{"formula": "Pb2SSe", "sg": "Pm", "xc": "HSE", "computed widest gap near the Fermi level [eV]": 0.642, "computed gap between filled and empty levels [eV]": 0.642, "observed": "PbS0.5Se0.5 (alloy, Fm-3m): band gap 0.33 eV (300 K)"}
{"formula": "CuSiO3 (copper(II) metasilicate)", "sg": "#51", "case": "Ag_Cu, on 1 of 8 sublattice sites", "xc": "TASK", "remark": "not the ground state; doubtful: the moment doesn't fit the electron count, so bands are partly filled on this k-mesh", "computed widest gap near the Fermi level [eV]": 2.951, "computed gap between filled and empty levels [eV]": 0.000, "observed": "undoped CuSiO3 (dehydrated dioptase, R-3): band gap 3.52 eV (powder, 300 K, UV-VIS reflectance)"}
{"formula": "CsSnSb", "sg": "P3m1", "case": "Se substituting for Sb, 1 in 9", "xc": "HSE", "remark": "doubtful", "computed widest gap near the Fermi level [eV]": 0.307, "net spin moment of the cell [μB]": 0.500, "largest spin moment on one atom [μB]": 0.034}
{"formula": "BGO (bismuth orthogermanate)", "case": "Na_Bi, on 1 of 8 sublattice sites", "xc": "N12", "computed widest gap near the Fermi level [eV]": 2.887, "computed gap between filled and empty levels [eV]": 0.743, "observed": "undoped Bi4Ge3O12 (eulytite, I-43d): band gap 4.1 eV (298 K, approximate value)"}
{"formula": "Ca2Ta2O7 (calcium pyrotantalate)", "sg": "#227", "case": "Si_O (next to 4 Ca), on 1 of 28 sublattice sites", "xc": "DSH", "computed widest gap near the Fermi level [eV]": 2.804, "computed gap between filled and empty levels [eV]": 1.542, "net spin moment of the cell [μB]": 2, "largest spin moment on one atom [μB]": 0.860}
{"formula": "Al6GaN7", "sg": "#44", "case": "Si_Al (site 3 of 3), 8.33% Si doping", "xc": "HSE", "computed widest gap near the Fermi level [eV]": 4.214, "computed gap between filled and empty levels [eV]": 0.000}
{"formula": "Bi2MnNiO6", "sg": "P21/c", "case": "neutral F interstitial, 40-atom cell", "xc": "HISS", "computed widest gap near the Fermi level [eV]": 1.635, "computed gap between filled and empty levels [eV]": 0.628, "net spin moment of the cell [μB]": 19, "largest spin moment on one atom [μB]": 2.884}
{"formula": "monoclinic digallium trisulfide", "case": "Mn_Ga (site 1 of 2), on 1 of 24 sublattice sites", "xc": "HSE", "computed widest gap near the Fermi level [eV]": 1.913, "net spin moment of the cell [μB]": 4, "largest spin moment on one atom [μB]": 4.380, "observed": "undoped Ga2S3 (Cc): band gap 2.8 eV"}
{"formula": "BaMgF4 (barium magnesium tetrafluoride)", "sg": "#63", "case": "Cu_Mg, on 1 of 4 sublattice sites", "xc": "HISS", "computed widest gap near the Fermi level [eV]": 6.427, "computed gap between filled and empty levels [eV]": 6.427, "net spin moment of the cell [μB]": 1, "largest spin moment on one atom [μB]": 0.861, "observed": "undoped BaMgF4 (Cmc21): optical gap 9.5 eV (absorption onset from transmission and excitation spectra)"}
{"formula": "CaAl2O4 (calcium monoaluminate)", "sg": "#11", "case": "Zr_Ca, on 1 of 4 sublattice sites", "xc": "DD-RSH-CAM", "computed widest gap near the Fermi level [eV]": 4.887, "computed gap between filled and empty levels [eV]": 2.940, "net spin moment of the cell [μB]": 2, "largest spin moment on one atom [μB]": 1.273}
{"formula": "MgZn2O3", "sg": "Amm2", "case": "neutral Mg-on-Zn antisite (site 4 of 4), 24-atom cell", "xc": "MS-PBEl", "computed widest gap near the Fermi level [eV]": 1.703, "computed gap between filled and empty levels [eV]": 1.703, "observed": "MgZn2O3 (alloy, P63mc): band gap 3.99 eV (film, optical transmission)"}
{"formula": "Zn3S2Te", "sg": "#186", "case": "Sb_Te, on 1 of 6 sublattice sites", "xc": "HSE", "remark": "doubtful: the k-mesh, or the interpolation on it, may be too coarse", "computed widest gap near the Fermi level [eV]": 0.556}
{"formula": "Al3Sr3Ge2SbO14", "sg": "#150", "case": "Sc_Sr, on 1 of 6 sublattice sites", "xc": "RS-DDH", "computed widest gap near the Fermi level [eV]": 3.014, "computed gap between filled and empty levels [eV]": 2.764, "net spin moment of the cell [μB]": 1, "largest spin moment on one atom [μB]": 0.371}
{"formula": "rhombohedral beta-CuCNS", "xc": "HSE", "computed widest gap near the Fermi level [eV]": 3.405, "computed gap between filled and empty levels [eV]": 3.405, "observed": "band gap 3.6 eV (beta, hexagonal (rhombohedral), powder, UV-visible absorption)"}
{"formula": "Ga4TeSe3", "sg": "#31", "case": "Bi_Te, on 1 of 4 sublattice sites", "xc": "HSE06+D3(BJ)", "computed widest gap near the Fermi level [eV]": 0.644, "computed gap between filled and empty levels [eV]": 0.000}
{"formula": "BiLuBa2O6", "sg": "#12", "case": "neutral V_O (5-fold site), cell size N_atoms = 30", "xc": "HSE", "remark": "doubtful: the cell, or its vacuum, may be too small for this result", "computed widest gap near the Fermi level [eV]": 2.427, "computed gap between filled and empty levels [eV]": 2.427}
{"formula": "ScSe2", "case": "Ti_Sc in a sheet, on 1 of 12 sublattice sites", "xc": "HISS", "computed widest gap near the Fermi level [eV]": 1.600, "computed gap between filled and empty levels [eV]": 1.600, "net spin moment of the cell [μB]": 1, "largest spin moment on one atom [μB]": 0.369}
{"formula": "CsAu3S2", "sg": "P-3m1", "case": "P substituting for S, 1 in 12", "xc": "B3LYP", "remark": "doubtful", "computed widest gap near the Fermi level [eV]": 1.724}
{"formula": "Mo4S7Te", "sg": "Cm", "case": "neutral Te interstitial, 24-atom cell", "xc": "HSE06+D3(BJ)", "remark": "doubtful: the cells may differ in a second way, such as a distortion that only some of them made, so their differences needn't come from the stated change", "computed widest gap near the Fermi level [eV]": 0.237, "computed gap between filled and empty levels [eV]": 0.237}
{"formula": "IrNaS2", "sg": "#164", "case": "neutral Li_i, cell size N_atoms = 36", "xc": "r²SCAN", "computed widest gap near the Fermi level [eV]": 1.385, "computed gap between filled and empty levels [eV]": 0.000}
{"formula": "Cr4MnMgSe8", "sg": "#216", "case": "neutral V_Cr, cell size N_atoms = 28", "xc": "MS1", "computed widest gap near the Fermi level [eV]": 0.443, "computed gap between filled and empty levels [eV]": 0.000}
{"formula": "SrW2O6", "sg": "C2/m", "case": "neutral O vacancy (site 1 of 2), 27-atom cell", "xc": "optB88-vdW", "remark": "doubtful", "computed widest gap near the Fermi level [eV]": 1.072}
{"formula": "FeMgCs2C6N6", "sg": "#225", "xc": "DFT-LDA", "computed widest gap near the Fermi level [eV]": 4.052, "computed gap between filled and empty levels [eV]": 4.052}
{"formula": "MgPSe3", "case": "Bi_Se in a sheet, on 1 of 24 sublattice sites", "xc": "HISS", "computed widest gap near the Fermi level [eV]": 1.503, "computed gap between filled and empty levels [eV]": 1.503, "net spin moment of the cell [μB]": 1, "largest spin moment on one atom [μB]": 0.283}